We ran PET-MAD-S 1.6 (machine-learned potential) on Co2PtPbO4 in P2/m and found that its VRH shear modulus G is 80.26 GPa and its VRH Young's modulus is 211.9 GPa.
We ran LDA on alpha-magnesium chloride in R-3m and found that its VRH shear modulus G is 13.59 GPa, its VRH Young's modulus is 34.40 GPa, its elastic stiffness coefficient c11 is 76.63 GPa, its elastic stiffness coefficient c12 is 19.99 GPa and its elastic stiffness coefficient c13 is 9.29 GPa.
When AgGeF6 in P-1 is calculated with WC, the VRH shear modulus G is 17.40 GPa, the VRH Young's modulus is 46.29 GPa, the Hill-averaged Poisson ratio is 0.330, the polycrystalline longitudinal sound velocity is 3.752 km/s, the speed of sound (shear waves, polycrystal) is 1.891 km/s and the Debye temperature from elastic constants is 271.6 K.
When Al4P3As in R3m is calculated with GFN1-xTB (tight binding), the VRH shear modulus G is 35.52 GPa, the VRH Young's modulus is 90.96 GPa, the elastic stiffness coefficient c11 is 124.5 GPa, the elastic stiffness coefficient c12 is 45.53 GPa, the elastic stiffness coefficient c13 is 37.09 GPa and the elastic stiffness coefficient c33 is 132.6 GPa.
We ran PET-MAD-S 1.6 (machine-learned potential) on gallium phosphide in P-6m2 and found that its VRH shear modulus G is 31.23 GPa, its VRH Young's modulus is 83.81 GPa, its total energy per atom referenced to the wurtzite (B4) structure is 652.4 meV atom⁻¹ and its Hill-averaged Poisson ratio is 0.342. In experiments on GaP (F-43m), the shear modulus is 56.5 GPa, the Young's modulus is 140 GPa and the Poisson's ratio is 0.244 (isotropic average of measured elastic constants).
When hexagonal diamond Sn in P63/mmc is calculated with PET-MAD-S 1.6 (machine-learned potential), the VRH shear modulus G is 20.08 GPa, the VRH Young's modulus is 51.39 GPa, the elastic stiffness coefficient c11 is 68.52 GPa, the elastic stiffness coefficient c12 is 28.37 GPa, the elastic stiffness coefficient c13 is 19.41 GPa and the elastic stiffness coefficient c33 is 78.36 GPa. Experimentally, Sn (I41/amd) has a shear modulus of 20.8 GPa (polycrystal, rolled) and a Young's modulus of 55 GPa (polycrystal, rolled).
We ran PBE on GaAl5P6 in P31m (fixed Al5GaAs6 cell) and found that its VRH shear modulus G is 42.75 GPa, its VRH Young's modulus is 98.24 GPa, its elastic stiffness coefficient c11 is 108.4 GPa, its elastic stiffness coefficient c12 is 20.70 GPa and its elastic stiffness coefficient c13 is 10.87 GPa.
When WMoN2 in P3m1 is calculated with SevenNet-l3i5 (machine-learned potential), the VRH shear modulus G is 87.84 GPa, the VRH Young's modulus is 243.2 GPa, the largest normal-mode wavenumber at the simulation cell's Brillouin-zone center is 622.4 1/cm, the total energy with respect to the P-6m2 configuration with 8% unlike-atom pairs is 6.224 meV atom⁻¹, the Hill-averaged Poisson ratio is 0.384 and the polycrystalline longitudinal sound velocity is 6.182 km/s.
We ran PET-OMat-S (machine-learned potential) on V2Nb3N5 in I4/mmm and found that its VRH shear modulus G is 126.8 GPa, its VRH Young's modulus is 330.5 GPa, its elastic stiffness coefficient c11 is 440.6 GPa, its elastic stiffness coefficient c12 is 271.9 GPa, its elastic stiffness coefficient c13 is 144.5 GPa and its elastic stiffness coefficient c33 is 517.6 GPa.
When Co2FeCrN4 in Cm is calculated with MACE-MPA-0 (machine-learned potential), the VRH shear modulus G is 37.90 GPa, the VRH Young's modulus is 98.92 GPa, the Hill-averaged Poisson ratio is 0.305, the polycrystalline longitudinal sound velocity is 4.693 km/s, the speed of sound (shear waves, polycrystal) is 2.486 km/s and the Debye temperature from elastic constants is 390.1 K.
We ran SevenNet-0 (machine-learned potential) on Ni2Fe3 in C2/m and found that its VRH shear modulus G is 50.03 GPa, its VRH Young's modulus is 133.4 GPa, its Hill-averaged Poisson ratio is 0.334, its polycrystalline longitudinal sound velocity is 4.902 km/s, its speed of sound (shear waves, polycrystal) is 2.449 km/s and its Debye temperature from elastic constants is 364.1 K. Experiment gives Fe0.60Ni0.40 (alloy, Fm-3m) a shear modulus of 72 GPa (paramagnetic-state modulus).
We ran SevenNet-l3i5 (machine-learned potential) on Pt2CoSi6 in P-3m1 and found that its VRH shear modulus G is 20.14 GPa, its VRH Young's modulus is 57.77 GPa, its elastic stiffness coefficient c11 is 176.6 GPa, its elastic stiffness coefficient c12 is 122.3 GPa, its elastic stiffness coefficient c13 is 130.2 GPa and its elastic stiffness coefficient c33 is 197.6 GPa.